Simulation summary

Measurements on unstrained InP (F-43m) find a band gap of 1.34 eV (298 K). Within HSE06 hybrid DFT, zinc blende indium monophosphide (under +3.6% shear between [001] and [110]) is found to have a calculated energy gap of 1.23 eV.
Ti2Sn3S4Se6 [P3m1] was studied in TASK, where its calculated energy gap equals 0.28 eV.
Within r2SCAN meta-GGA, In3Y2Zn [#8] (at the lattice parameters of Ca2ZnIn3) is found to have a calculated energy gap of 0.00 eV.
Within r2SCAN+rVV10, LuCoPO [P4/nmm] (-0.75% biaxial strain in the (001) plane) is found to have a calculated energy gap of 0.00 eV.
Ni3SiZn2 [#166] was studied in DFT-LDA, where its calculated energy gap equals 0.00 eV.
As measured, S2Sb2Se (alloy, Pnma) has a band gap of 1.42 eV (film, optical transmission). S2Sb2Se [#166] (external pressure of 4.5 GPa) was studied in DFT-LDA, where its calculated energy gap equals 0.00 eV.
Within HSE06 hybrid DFT, CuGa3Mg2 [#25] is found to have a calculated energy gap of 0.00 eV.
HfInZn [#194] was studied in r2SCAN meta-GGA, where its calculated energy gap equals 0.00 eV.
AlCsSi [#194] was studied in HSE06 hybrid DFT, where its calculated energy gap equals 0.53 eV.
Measurements on unstrained SnV3 (A15, Pm-3n) find a band gap of 0 eV (a metal, no gap). Within r2SCAN+SOC, A15 SnV3 (+0.5% (001) biaxial strain) is found to have a calculated energy gap of 0.00 eV.
In experiments on CdZn3O4 (alloy, P63mc), the band gap is 2.46 eV (film, near-band-edge luminescence). Within HSE06 hybrid DFT, CdZn3O4 [R-3m] is found to have a calculated energy gap of 1.89 eV.
ScTa2 [Fd-3m] was studied in SCAN, where its calculated energy gap equals 0.00 eV.
Within DFT (PBEsol), RbTe2Y [#194] is found to have a calculated energy gap of 1.20 eV.
Al3BAs4 [Amm2] (on the lattice of Al3BP4) was studied in HSE06 hybrid DFT, where its calculated energy gap equals 1.27 eV.
Within HSE06+D3, SSe2 [#5] (+1% biaxial (010) strain at constant perpendicular cell length) is found to have a calculated energy gap of 2.51 eV.
Within DD-PBE0, ordered LiAl0.5Ga0.5I4 [#5] is found to have a calculated energy gap of 4.88 eV.
Within r2SCAN meta-GGA, AtClH8N2 [#216] is found to have a calculated energy gap of 4.04 eV.
Within WC, AlHgIS [#156] is found to have a calculated energy gap of 0.36 eV.
Pd9Al2Cd [P-3m1] (on the lattice of Pd9CdIn2) was studied in HISS, where its calculated energy gap equals 0.00 eV.
Within DFT (PBEsol), AlNiP [#129] is found to have a calculated energy gap of 0.00 eV.
Experiment gives ZnSe (zincblende, F-43m) a band gap of 2.7 eV (298 K). Within HSE06 hybrid DFT, zinc monoselenide (ZnSe) [#136] is found to have a calculated energy gap of 2.56 eV.
O2SbSc2 [#139] was studied in HSE06 hybrid DFT, where its calculated energy gap equals 0.00 eV.
CsK2TlCl4 [P2/m] (+0.8% biaxial strain in the (001) plane) was studied in HSE06 hybrid DFT, where its calculated energy gap equals 5.10 eV.
Ba2CuFO2 [#166] (+1% (0001) biaxial strain) was studied in vdW-DF-cx, where its calculated energy gap equals 2.29 eV.
Within HSE06 hybrid DFT, CdHg2Zn2Se5 [R3m] (on the lattice of CdHg2Zn2S5) is found to have a calculated energy gap of 0.96 eV.
Within HSE06 hybrid DFT, Br4In2Se [#139] is found to have a calculated energy gap of 1.97 eV.
Within DD-r2SCANH, CaCu2O4 [#53] is found to have a calculated energy gap of 2.59 eV.
AgCo2Si2 [#127] (at the lattice parameters of Co2CuSi2) was studied in HSE06 hybrid DFT, where its calculated energy gap equals 0.00 eV.
Within PBEsol+SOC, FeLa2O6Zn [#148] (external pressure of 15 GPa) is found to have a calculated energy gap of 0.00 eV.
Measurements on BN (F-43m) find a band gap of 6.2 eV (cubic, indirect). Within v2-sregTM, c-boron nitride is found to have a calculated energy gap of 4.57 eV.
In the lab, Ga0.25Al0.75N (alloy, wurtzite, P63mc) shows a band gap of 5.25 eV (film, 300 K, deep-UV photoluminescence). Within M08-SO, ordered Ga0.25Al0.75N [#12] (-1.5% (001) biaxial strain) is found to have a calculated energy gap of 7.88 eV.
Within Hartree-Fock, lanthanum orthoantimonate (LaSbO4) [#65] is found to have a calculated energy gap of 11.01 eV.